Formula  Symmetry  Case  Theory  Formation energy [eV per atom]  lab value
CuDy₃GeSe₇  No. 173  -  DFT-r2SCAN  -1.48  -
cesium palladium(IV) bromide (Cs₂PdBr₆)  No. 139  -  r²SCAN+rVV10  -1.13  -
Sc2RhH2  I4/mmm  -  r²SCAN+rVV10  -0.84  -
SeSBr2  Cc  -  r²SCAN+rVV10  -0.06  -
Na5CuO2Te  P4/mmm  -  DFT-PBEsol  -1.07  -
Li2Ti6O13  C2/m  -  DFT-HSE06  -3.06  -
Ru₂Nb₃Li₁₉Te₆  No. 99  -  DFT-PBEsol  -0.60  -
ZnNa₄PCl₃  No. 194  -  DFT-r2SCAN  -1.58  -
TiNi₂Te₂  No. 164  -  DFT-PBE  -0.47  -
Rb3IF2  P-3m1  -  r²SCAN+rVV10  -2.44  -
YbHF  No. 189  -  DFT-r2SCAN  -2.31  -
LuOAt  No. 12  -  r²SCAN+D4  -2.81  -
double perovskite CdBa₂TeO₆  -  -  DFT-r2SCAN  -2.17  -
Sn₅InScTh  No. 123  nonmagnetic calculation  r²SCAN+rVV10  -0.37  -
Na2SeO4  Fddd  -  r²SCAN+rVV10  -1.53  formation enthalpy = -1069 kJ/mol (298 K)
ZrYS₂  No. 166  -  DFT-r2SCAN  -1.92  -
Pt₂Na₂B  No. 127  -  DFT-PBEsol  -0.33  -
KI  P63/mmc  -  DFT-r2SCAN  -1.64  KI (Fm-3m): formation enthalpy = -327.9 kJ/mol (compiled standard enthalpy)
Sc₂NCl₂  No. 164  -  rev-vdW-DF2  -2.21  -
lithium auride (LiAu)  No. 141  -  DFT-r2SCAN  -0.53  -
silicon(IV) sulfide (SiS₂)  No. 146  -  DFT-r2SCAN  -0.72  SiS2 (Ibam): formation enthalpy = -250.6 kJ/mol (298 K)
AlNaTe₂  No. 166  -  r²SCAN+rVV10  -0.74  -
LuSrLiN₂  No. 156  -  DFT-r2SCAN  -1.16  -
CdKPS₄  No. 82  -  r²SCAN+rVV10  -0.79  -